compound	space group	case	functional	remark	result	experiment
NbRh	P2/m	-	DFT-PBEsol	-	V/N 15 A^3/atom	NbRh (P4/mmm): volume 15.38 Å³/atom (diffraction)
S2Se4SiSn2	P3m1	under 3 GPa	rVV10	-	minimum optical phonon frequency ω_min at the Γ point (imaginary modes negative) 28.01 1/cm	-
CsNa2SbSe4	I-42m	-	DFT (LDA)	-	average high-frequency dielectric constant 4.646; directionally averaged long-wavelength refractive index 2.155	-
As3PSn2Zn2	C2	-	DFT-HSE06	-	theoretical E_g 0.9 eV	-
Hf3NV	Pm-3m	-	PBEsol+DMFT	-	maximum dynamically screened moment of a d shell in the paramagnetic state 1.110 μB; highest instantaneous on-site magnetic moment of the d electrons 2.240 μB; QP mass enhancement 1.690	-
LiPSn	P3m1	-	vdW-DF-C09	-	V/N 22 A^3/atom	-
CaNi4O8	R-3m	(0001)-plane biaxial strain: +1.5%, cell clamped out of plane	SevenNet-l3i5 (machine-learned potential)	without LO-TO splitting	highest Γ-point phonon frequency 539 1/cm	-
La4N2S3	C2/c	uniaxial strain ε = +1.5% along [010]	PET-MAD-S 1.6 (machine-learned potential)	-	E_strain 1.561 meV per atom; applied uniaxial stress (σ > 0 for tension) 1.405 GPa	-
Ag3Au3Pt2	Fmmm	-	DFT-r2SCAN	-	calculated density 16.17 g cm⁻³; average nearest-neighbor distance 2.845 Å; a-axis length 7.984 Å; length of lattice vector b 8.112 Å; cell parameter along the c axis 8.276 Å; mean interatomic distance between silver and its 12 nearest neighbouring atoms 2.872 Å	-
SeTe2Zn3	Immm	-	SevenNet-l3i5 (machine-learned potential)	-	formation energy from the elements -0.3 eV per atom	-
CoCuSn4	P4/mmm	-	DFT-HSE06	doubtful: it includes the strain energy of another functional's geometry	formation energy from the elements 0.1 eV per atom	-
AgHg2InS4	I-42m	-	DFT-HSE06	-	formation energy from the elements -0.4 eV per atom	-
CuIr2Ta	I4/mmm	+0.8% (001) biaxial strain	OFR2	-	V/N 14 A^3/atom	-
BrILi4O	I4mm	-	DFT-HSE06	-	V/N 17 A^3/atom	-
AlSm2Zn	Cmmm	-	DFT-PBEsol	-	V/N 24 A^3/atom	-
Ir6TaW	P4/mmm	-	PET-OMat-S (machine-learned potential)	-	formation energy from the elements -0.5 eV per atom	-
Nb3Mo5	Cmmm	-	GAM	-	V/N 17 A^3/atom	-
AlCdIrTi	F-43m	-	PET-MAD-S 1.6 (machine-learned potential)	without LO-TO splitting	highest Γ-point phonon frequency 272 1/cm	-
Cs2LiNaTe2	P-4m2	-	DFT-PBEsol	-	theoretical direct band gap 2.273 eV	-
Ag2CaSn	Fm-3m	-	LDA (VWN)+SOC	doubtful	average v_F 8.959 10⁵ m/s	-
CsCuK4O2Se	P4/mmm	-	mBEEF	-	formation energy from the elements -1.2 eV per atom	-
Hf4N4OS	Cmmm	-	AK13	doubtful	direction-averaged hole mass m_h (harmonic mean) 0.686 m_0	-
gallium nitride (GaN)	-	+3% (10-10) biaxial strain	DFT-HSE06	-	theoretical E_g 2.7 eV	unstrained GaN (wurtzite, P63mc): band gap 3.39 eV (298 K)
PbSeTe3Zn3	Pmm2	at the lattice parameters of PbCd3SeTe3	DFT-r2SCAN	-	average nearest-neighbor distance 2.753 Å; average distance from the Zn site to its 4 nearest neighbors 2.791 Å	-